Calculated properties

HSE gives the (101) surface plane of O₃TiTl₂ (space group Pnma, #62) (terminated by Tl over Tl and O, from the bulk band edges) an electron affinity χ of 2.25 eV.

r2SCAN+rVV10 gives the (110) surface of MnF5 (space group Pnma) (ending in 2 F over 3 F, from the bulk band edges) (remark: The electron affinity lies outside the usual range, so it may be wrong) an electron affinity χ of 9.40 eV.

HSE gives the (110) surface plane of Fe₃O₃Se₂Sr₂ (space group Pbam, #55) (terminated by SrSe over O, from the bulk band edges) an electron affinity χ of 0.94 eV.

HSE predicts that the (011) surface plane of wurtz-kesterite CoLi₂S₄Sn (terminated by Li₀.₅S (out of LiS) over CoS, from the bulk band edges) has an electron affinity χ of 3.64 eV.

r2SCAN+rVV10 predicts that the (100) surface plane of As₂Sr₄Te (space group Fd-3m, #227) (terminated by a half-occupied layer of Te over 2 Sr, from the bulk band edges) has an electron affinity χ of 2.45 eV.

r²SCAN predicts that the (001) surface of YScS3 (space group Pnma) (ending in 2 S over S, from the bulk band edges) has an electron affinity χ of 4.12 eV.

r2SCAN+rVV10 predicts that the (010) surface plane of PRbSe₆ (space group Pca2₁, #29) (terminated by Se over Se and 2 Se, from the bulk band edges) has an electron affinity χ of 3.69 eV.

r2SCAN+rVV10 predicts that the (100) surface plane of Br₁₀O₄Pb₉ (space group P4/n, #85) (terminated by Pb over Br, from the bulk band edges) has an electron affinity χ of 3.36 eV.

HSE gives the (100) surface plane of clathrate-I silicon (terminated by a half-occupied layer of Si over 2 Si, from the bulk band edges) an electron affinity χ of 3.93 eV. Experiment gives Si (Fd-3m) an electron affinity of 3.83 eV ((100) face, angle-resolved UPS).

r2SCAN+rVV10 gives the (103) surface of anti-Ruddlesden-Popper Ba4Sb2O (space group I4/mmm) (ending in half a plane of Ba over Sb, from the bulk band edges) an electron affinity χ of 1.09 eV.

HSE predicts that the (010) surface plane of BaCr₂O₇ (barium dichromate) (space group C2/c, #15) (terminated by 2 O over 4 O, 2 O and 2 Cr, from the bulk band edges) has an electron affinity χ of 5.56 eV.

r²SCAN gives the (001) surface of YCuS2 (space group Pnma) (ending in Cu over half a plane of S and 2 Y, from the bulk band edges) an electron affinity χ of 3.62 eV.

HSE predicts that the (112) surface plane of F₄SrZn (space group I4₁/a, #88) (terminated by F over 2 F, from the bulk band edges) has an electron affinity χ of 2.59 eV.

HSE gives the (101) surface plane of ClO₃SeTm (space group Pnma, #62) (terminated by O (out of SeO) over Se (out of SeO) and Cl, from the bulk band edges) (remark: 4f levels left out) an electron affinity χ of 2.64 eV.

HSE gives the (10-11) surface plane of Ru₃Sb₂Zr₂ (space group R3m, #160) (terminated by Sb over Ru, Zr, Ru, Sb and Ru, from the bulk band edges) an electron affinity χ of 3.13 eV.

r2SCAN+rVV10 gives the (010) surface of monoclinic CsSnCl3 (space group P21/c) (ending in SnCl over Cl, Cl and 2 Cs, from the bulk band edges) an electron affinity χ of 3.08 eV. As measured, CsSnCl3 (Pm-3m) has an electron affinity of 3.47 eV (film, IPES aligned with DFT DOS).

HSE gives the (101) surface plane of Bi₄Nb₂O₁₁ (space group P-1, #2) (terminated by 2 O (out of BiO₂) over Bi (out of BiO₂) and Bi, from the bulk band edges) an electron affinity χ of 2.70 eV.

HSE predicts that the (001) surface of CaO2 (space group I4/mmm) (ending in O over Ca, from the bulk band edges) has an electron affinity χ of 1.47 eV.

r2SCAN+U predicts that the (110) surface plane of NiSO₄ (nickel sulphate) (space group Cmcm, #63) (terminated by a half-occupied layer of Ni over O, from the bulk band edges) has an electron affinity χ of 3.81 eV.

r²SCAN predicts that the (110) surface plane of CsOH·2H₂O (space group Pca2₁, #29) (terminated by 2 H (out of OH₂) over O₂H₂ (out of O₂H₄), a half-occupied layer of H, 2 H (out of O₂H₄), O (out of OH₂) and OH, from the bulk band edges) has an electron affinity χ of 0.60 eV.

r²SCAN predicts that the (101) surface plane of Ga₂GeSe (space group I-42d, #122) (terminated by a half-occupied layer of Ga over Ge, from the bulk band edges) has an electron affinity χ of 4.04 eV.

HSE gives the (01-18) surface of MgHgSe2 (space group R3m) (ending in MgSe (out of MgHgSe2) over MgHgSe2, from the bulk band edges) an electron affinity χ of 5.16 eV.

r2SCAN+U predicts that the (121) surface plane of H₃La₃O₈V (space group P2₁/m, #11) (terminated by H (out of VO₂H) over O (out of O₂H), OH (out of O₂H), 4 O, VO₂ (out of VO₂H) and 3 La, from the bulk band edges) has an electron affinity χ of 1.93 eV.

r²SCAN predicts that the (10-1) surface plane of AlBa₂O₅Y (space group P2₁/c, #14) (terminated by a half-occupied layer of Ba over Ba, O, O, YO₂, Al₂O₂, YO₂, O, O, Ba and 2 Ba, from the bulk band edges) has an electron affinity χ of -1.13 eV.